Formula	Symmetry	System	Functional	Remark	Result	experiment
Ba4SrSn3O12	Im-3m	neutral Ba interstitial, 40-atom cell	DFT-HSE06	-	DOS within ~0.4 eV of EF 0.476 states/eV per atom	-
L12 VPd3	-	Ti incorporated on the vanadium sublattice, 1 in 8	DFT-r2SCAN	-	DOS within ~0.4 eV of EF 0.824 states/eV per atom; near-EF spin polarization 56.00 %; cell spin magnetic moment 9.591 μB; largest single-site spin moment (m_max) 1.868 μB	-
HfTaSnSe6	Cm	-	rVV10	-	DOS within ~0.4 eV of EF 0.311 states/eV per atom	-
Ru4SeCl9Br2	P1	middle pair	rev-vdW-DF2	-	DOS within ~0.4 eV of EF 0.688 states/eV per atom	-
ScFe4Si2	P42/mnm	neutral Si-on-Fe antisite, 28-atom cell	DFT-r2SCAN	doubtful	DOS within ~0.4 eV of EF 0.639 states/eV per atom; near-EF spin polarization -6.47 %; cell spin magnetic moment 21.86 μB; largest single-site spin moment (m_max) 2.034 μB	-
Sr2Pd6BSi	R-3m	-	DFT-HSE06	-	DOS within ~0.4 eV of EF 0.327 states/eV per atom	-
VMo2S4	P-1	-	TM	-	DOS within ~0.4 eV of EF 0.449 states/eV per atom; largest single-site spin moment (m_max) 1.703 μB	-
Ca2PdCuP2	P-6m2	-	DFT (LDA)	-	DOS within ~0.4 eV of EF 0.363 states/eV per atom	-
TiW7	Im-3m	neutral missing W atom (next to 8 W), 32-atom cell	r2SCAN-L	-	DOS within ~0.4 eV of EF 0.599 states/eV per atom	-
Zr2IrCo3	R-3m	neutral Ir vacancy, 24-atom cell	vdW-DF-cx	-	DOS within ~0.4 eV of EF 1.261 states/eV per atom; cell spin magnetic moment 0.028 μB; largest single-site spin moment (m_max) 0.006 μB	-
CaZnIn5	P4/mmm	Hg incorporated on the Zn sublattice, 1 in 4	DFT-HSE06	-	DOS within ~0.4 eV of EF 0.367 states/eV per atom	-
CoPt3Se8	R-3m	-	rVV10	-	DOS within ~0.4 eV of EF 0.438 states/eV per atom; elastic constant C11 122.0 GPa; elastic constant C12 52.62 GPa; elastic constant C13 21.08 GPa; elastic constant C33 60.08 GPa; elastic constant C44 -0.37 GPa	-
RhCoZnSn	F-43m	Mn substituting for Co, 25% Mn	PBEsol+SOC	doubtful	DOS within ~0.4 eV of EF 0.569 states/eV per atom; cell spin magnetic moment 0.004 μB; largest single-site spin moment (m_max) 2.582 μB; maximum absolute local orbital moment 0.049 μB	-
Nb3AlC	Cmcm	neutral missing Nb atom (15-fold site), 30-atom cell	DFT-PBEsol	-	DOS within ~0.4 eV of EF 0.543 states/eV per atom	-
Pt2In3	P-3m1	-	DFT-HSE06	-	DOS within ~0.4 eV of EF 0.204 states/eV per atom	-
Ba3Ga2Al3	P6_3/mmc	La incorporated on the Ba sublattice (14-fold site), 1 in 12	r2SCAN+SOC	-	DOS within ~0.4 eV of EF 0.396 states/eV per atom	-
TiTaCo3Cu	R3m	Nb incorporated on the Ti sublattice, 1 in 4	DFT-PBEsol	-	DOS within ~0.4 eV of EF 1.329 states/eV per atom	-
WRh5	P-62m	neutral antisite W on the Rh sublattice (next to 10 Rh and 2 W), 36-atom cell	DFT-HSE06	-	DOS within ~0.4 eV of EF 0.711 states/eV per atom	-
perovskite strontium ferrate(IV)	-	-	DFT-HSE06	doubtful	DOS within ~0.4 eV of EF 0.072 states/eV per atom; near-EF spin polarization 99.51 %	-
Ta4W5Mo	P4/mmm	-	DFT-PBEsol	-	DOS within ~0.4 eV of EF 0.570 states/eV per atom	-
MgAg2Zn	Fm-3m	Ca substituting for Mg, 1 in 8	DFT-HSE06	-	DOS within ~0.4 eV of EF 0.252 states/eV per atom	-
Zr3VTe8	R-3m	Bi incorporated on the Te sublattice (next to 1 V and 2 Zr), 1 in 16	r2SCAN+D3(BJ)	-	DOS within ~0.4 eV of EF 0.446 states/eV per atom; near-EF spin polarization 32.93 %; cell spin magnetic moment 3.303 μB; largest single-site spin moment (m_max) 1.940 μB	-
ZrCo3Si2	P6/mmm	Ga incorporated on the Si sublattice, 1 in 12	DFT-HSE06	-	DOS within ~0.4 eV of EF 0.320 states/eV per atom	-
Nb2VRu6Zn3	Immm	-	LDA (VWN)	-	DOS within ~0.4 eV of EF 0.819 states/eV per atom	-
ZrPtSe2Te2	P-3m1	neutral interstitial H atom, 24-atom cell	rev-vdW-DF2	-	DOS within ~0.4 eV of EF 0.246 states/eV per atom	-
cubic SrRuO3	Pm-3m	-	MS2	-	DOS within ~0.4 eV of EF 0.292 states/eV per atom; near-EF spin polarization -57.53 %; largest single-site spin moment (m_max) 1.343 μB	SrRuO3 (Pnma): ordered moment 1.4 μB (for Ru, neutron powder diffraction)
HfRh2Al5	I4/mmm	neutral missing Rh atom, 40-atom cell	DFT-HSE06	-	DOS within ~0.4 eV of EF 0.292 states/eV per atom	-
Ta3WRu2	P4/mmm	neutral Ru-on-Ta antisite (14-fold site), 24-atom cell	r2SCAN+D3(BJ)	-	DOS within ~0.4 eV of EF 0.696 states/eV per atom	-
Hf2Ge	I4/mcm	Pb substituting for Ge, 1 in 8	DFT-PBEsol	-	DOS within ~0.4 eV of EF 0.450 states/eV per atom	-
Mg2La	P6_3/mmc	neutral missing Mg atom (site 1 of 2), 36-atom cell	DFT (LDA)	-	DOS within ~0.4 eV of EF 1.074 states/eV per atom	-
Pd5Cu2Sb	Fmmm	Bi incorporated on the Sb sublattice, 1 in 4	DFT-r2SCAN	-	DOS within ~0.4 eV of EF 0.479 states/eV per atom	-
Ba2PtAs2	C2/m	-	MS-B86bl	-	DOS within ~0.4 eV of EF 0.426 states/eV per atom	-